compound & space group & system & functional & remark & result & expt. \\
\hline
Gd$_{3}$GaO$_{6}$ (gadolinium gallium oxide) & Cm & - & SevenNet-0 (machine-learned potential) & - & modulus of rigidity (Hill average) 32.43 GPa; E$_{Hill}$ 83.17 GPa; highest zone-center phonon frequency of the computed cell 654.3 1/cm; ν (Hill average) 0.282; longitudinal sound speed in the polycrystalline material 3.980 km s⁻¹; isotropic aggregate V$_{S}$ 2.192 km s⁻¹ & - \\
BaLaNaS$_{3}$ (barium lanthanum sodium sulfide) & Cmcm & - & r2SCAN meta-GGA & - & electron effective mass m* 0.63 m₀ & - \\
Mg$_{2}$PdO$_{4}$ (magnesium palladium oxide) & Cmmm & - & MACE-MPA-0 (machine-learned potential) & - & E$_{form}$ -1.9 eV per atom & - \\
Rb$_{2}$YBiTe$_{4}$ (rubidium yttrium bismuth telluride) & P2/m & - & vdW-DF-C09 & - & E$_{form}$ -1.1 eV per atom & - \\
Ta$_{2}$WMo intermetallic & Fm$\bar{3}$m & - & GGA-PBEsol & - & λ$_{ep}$ 0.259; electronic mean free path ℓ at 300 K 15.86 nm & - \\
ilmenite-type ZnGeO$_{3}$ & - & (11$\bar{2}$0)-plane biaxial strain: +3% & r2SCAN meta-GGA & - & theoretical VBM–CBM gap 2.9 eV & - \\
PdMn$_{7}$ intermetallic & Fm$\bar{3}$m & (001)-plane biaxial strain: -3% & GGA-PBEsol & doubtful & mean atomic volume 11 Å³ per atom & - \\
B2 CsBr & - & - & DD-r2SCANH & - & theoretical minimum direct energy gap 7.198 eV & band gap 7.3 eV \\
MnAl$_{2}$Pd$_{9}$ intermetallic & P$\bar{3}$m1 & - & rVV10 & doubtful: it includes the strain energy of another functional's geometry & E$_{form}$ -0.4 eV per atom & - \\
WAlS$_{4}$ (tungsten aluminum sulfide) & Cmmm & shear strain of +3.6% between the [100] and [001] directions & optB88-vdW & - & theoretical VBM–CBM gap 0.0 eV & - \\
LaNi$_{4}$Cu intermetallic & F$\bar{4}$3m & - & HISS & - & lowest zone-center optical phonon frequency (negative if imaginary) 95.89 1/cm & - \\
TaVSi2 & P2/m & - & GGA-PBEsol & - & lowest zone-center optical phonon frequency (negative if imaginary) -85.73 1/cm & - \\
KIrS$_{2}$ (potassium iridium sulfide) & P$\bar{3}$m1 & - & PET-MAD-S 1.6 (machine-learned potential) & without LO-TO splitting & highest phonon wavenumber at q = 0 (without LO–TO splitting) 319 1/cm & - \\
In$_{3}$AlGaBAs$_{6}$ & Cm & - & r2SCAN meta-GGA & doubtful: the gap is so narrow that the bands may be inverted & electron effective mass m* 0.06 m₀ & - \\
Cu2ZnSiS4 & Pc & -2% uniaxial strain along [100] & GGA-PBEsol & without LO-TO splitting & highest phonon wavenumber at q = 0 (without LO–TO splitting) 513 1/cm & - \\
zinc-blende HgSe & - & - & GGA-PBEsol & - & lattice constant a 6.146 angstrom; mass per unit volume 7.999 g/cm3; average nearest-neighbor distance 2.661 angstrom; mean Se–neighbor distance (4 nearest neighbors) 2.661 angstrom & a = 6.08 Å (zincblende), density 8.266 g/cm³ (tiemannite) \\
MnRuBi4 & P2/m & - & r2SCAN meta-GGA & not the ground state; doubtful & mean atomic volume 26 Å³ per atom & - \\
CsAlSe$_{3}$ (cesium aluminum selenide) & Cc & (001)-plane biaxial strain: +0.8% & HSE06 hybrid DFT & doubtful: two programs disagree under PBEsol & mean atomic volume 35 Å³ per atom & - \\
NiCu intermetallic & Pm$\bar{3}$m & - & r2SCAN+rVV10 & - & magnetic moment per atom 0.1 μ_B/atom & - \\
CaMgZn$_{2}$Al intermetallic & I$\bar{4}$m2 & - & SOGGA & - & K$_{0}$ 56 GPa & - \\
Zr$_{3}$C$_{2}$ (zirconium carbide) & C2/m & lattice parameters set to Ti$_{3}$C$_{2}$ values & GGA-PBEsol & - & N(E) within ~0.2 eV of E$_{F}$ 0.482 states/eV per atom & - \\
SnC5Si2 & I-4 & - & r2SCAN meta-GGA & - & electron effective mass m* 0.55 m₀ & - \\
Mg$_{2}$CdO$_{3}$ (magnesium cadmium oxide) & P$\bar{3}$m1 & - & SevenNet-0+D3(BJ) (machine-learned potential) & - & mean atomic volume 11 Å³ per atom & - \\
Os$_{2}$AlInO$_{8}$ (osmium aluminum indium oxide) & P$\bar{1}$ & - & HSE06 hybrid DFT & doubtful & theoretical VBM–CBM gap 0.9 eV & - \\
CrCa$_{2}$SbO$_{6}$ & C2/m & - & HSE06 hybrid DFT & - & mean atomic volume 11 Å³ per atom & - \\
MgRhPdZn intermetallic & F$\bar{4}$3m & - & GGA-PBEsol & without LO-TO splitting & highest phonon wavenumber at q = 0 (without LO–TO splitting) 308 1/cm & - \\
TaAu$_{3}$ intermetallic & P6$_{3}$/mmc & lattice parameters set to TaRh$_{3}$ values & r2SCAN meta-GGA & - & basal-plane resistivity due to electron-phonon scattering at 300 K 51.27 μΩ cm; 300 K lattice-scattering resistivity along c 56.64 μΩ cm; λ$_{ep}$ 0.658; electronic mean free path ℓ at 300 K 5.491 nm & - \\
Sn$_{2}$Cd$_{2}$PAs$_{3}$ & C2 & - & HSE06 hybrid DFT & - & mean atomic volume 28 Å³ per atom & - \\
NaSnAs (sodium tin arsenide) & P3m1 & - & HSE06 hybrid DFT & - & lowest zone-center optical phonon frequency (negative if imaginary) 91.20 1/cm & - \\
GaNaSe$_{2}$O$_{8}$ & C2/m & - & r2SCAN meta-GGA & - & ⟨d⟩ from the Na site to its 6 NNs 2.469 angstrom & - \\
cubic perovskite MoBaO$_{3}$ & Pm$\bar{3}$m & +3.6% biaxial strain in (001), no Poisson relaxation & GGA-PBEsol & without LO-TO splitting & highest phonon wavenumber at q = 0 (without LO–TO splitting) 521 1/cm & - \\
Ga4AlAs5 & Imm2 & - & r2SCAN+D3(BJ) & - & E$_{form}$ -0.5 eV per atom & - \\